Simulation summary

Task: estimate the r²SCAN+rVV10 result for CdCeBa2S5 (Cmc21).
Answer: average Bader volume per Ba atom 26.2 Å³, average Bader volume per Ce atom 18.7 Å³, average Bader volume per Cd atom 19.3 Å³ and average Bader volume per S atom 30.0 Å³

Q: What does DFT-r2SCAN give for Mg2NiPt (I4/mmm)?
A: The imaginary part of the interband dielectric function at 0.5 eV is 34, the imaginary part of the interband dielectric function at 0.75 eV is 38, the imaginary part of the interband dielectric function at 1 eV is 34, the imaginary part of the interband dielectric function at 1.25 eV is 26, the imaginary part of the interband dielectric function at 1.5 eV is 20 and the imaginary part of the interband dielectric function at 2 eV is 15.

Task: estimate the DFT-r2SCAN result for LaBO3 (lanthanum orthoborate) (Cmcm).
Answer: number of 2p electrons per oxygen atom in filled states 4.8 and VBM-referenced center of mass of the occupied O 2p partial DOS -2.22 eV

Q: What does DFT-r2SCAN give for YSc2Pd2 (P4/mbm)?
A: The EFG Vzz (Y) is 4.20 ×10²¹ V/m², the quadrupole asymmetry parameter for yttrium is 0.00, the EFG Vzz (Sc) is 3.04 ×10²¹ V/m², the quadrupole asymmetry parameter for scandium is 0.70, the size of the Sc NMR quadrupolar coupling CQ is 16.2 MHz and the position of the highest-frequency peak in the scandium NQR spectrum is 3.29 MHz.

Task: estimate the r²SCAN+U result for YBi2FeO6 (R3).
Answer: number of 3d electrons per iron atom in filled states 5.6, VBM-referenced center of mass of the occupied Fe 3d partial DOS -5.65 eV, number of 2p electrons per oxygen atom in filled states 5.0 and VBM-referenced center of mass of the occupied O 2p partial DOS -2.31 eV

Task: estimate the DFT-r2SCAN result for Ag2AlF5 (Cmcm).
Answer: average Bader volume per Ag atom 18.7 Å³, average Bader volume per Al atom 3.0 Å³ and average Bader volume per F atom 12.4 Å³

Task: estimate the DFT-r2SCAN result for PtRuCrW (Pmmm).
Answer: imaginary part of the interband dielectric function at 0.5 eV 48, imaginary part of the interband dielectric function at 0.75 eV 58, imaginary part of the interband dielectric function at 1 eV 64, imaginary part of the interband dielectric function at 1.25 eV 59, imaginary part of the interband dielectric function at 1.5 eV 56 and imaginary part of the interband dielectric function at 2 eV 37

Task: estimate the DFT-r2SCAN result for Sn3Ir4Sr2Sb (P-4m2).
Answer: average net Bader charge per Sr atom 1.44 e, average net Bader charge per Ir atom -1.21 e, average net Bader charge per Sn atom 0.54 e and average net Bader charge per Sb atom 0.36 e

Q: What does r²SCAN+U+rVV10 shifted to the HSE06 gap give for InTi2I6 (C2)?
A: The calculated offset of the absorption onset above the band gap is 0.12 eV, the E_onset (direct absorption, α = 10/μm) is 2.51 eV, the direct absorption coefficient at 589 nm is 5.1 per μm and the photovoltaic efficiency limit of a 0.5 μm film from direct optical transitions is 23.9 %.

Task: estimate the DFT-r2SCAN result for PuPm2Sr3N6 (C2/m).
Answer: electron m* (∥ b) 4.9 m_e, electron effective mass me* at 5° from a 7.0 m_e and electron effective mass at 5° from the normal to the ab plane 9.1 m_e

Task: estimate the r²SCAN+rVV10 result for ZnYCsSe3 (Cmcm).
Answer: 11 component of the elastic stiffness tensor in Voigt notation 71.0 GPa, 12 component of the elastic stiffness tensor in Voigt notation 16.3 GPa, 13 component of the elastic stiffness tensor in Voigt notation 11.9 GPa, 22 component of the elastic stiffness tensor in Voigt notation 38.2 GPa, 23 component of the elastic stiffness tensor in Voigt notation 11.9 GPa and 33 component of the elastic stiffness tensor in Voigt notation 86.5 GPa

Q: What does r²SCAN+rVV10 give for C5H6ClN3 (P21/c)?
A: The average volume per atom is 10.1 Å³ per atom.
In the lab, C5H6ClN3 (P21/c) shows a volume of 10.99 Å³/atom (296 K, diffraction).

Task: estimate the r²SCAN+rVV10 result for AlLa3Se2 (Immm).
Answer: density of states at the Fermi energy 0.34 per eV per atom

Task: estimate the DFT-HSE06 result for PdCdF4 (I4/mcm).
Answer: calculated electronic band gap 3.37 eV

Task: estimate the DFT-r2SCAN result for Ir2Se3 (R-3c).
Answer: electron band mass 0.92 m_e

Task: estimate the DFT-r2SCAN result for AlPdNb (Cmcm).
Answer: imaginary part of the interband dielectric function at 0.5 eV 89, imaginary part of the interband dielectric function at 0.75 eV 40, imaginary part of the interband dielectric function at 1 eV 29, imaginary part of the interband dielectric function at 1.25 eV 29, imaginary part of the interband dielectric function at 1.5 eV 22 and imaginary part of the interband dielectric function at 2 eV 17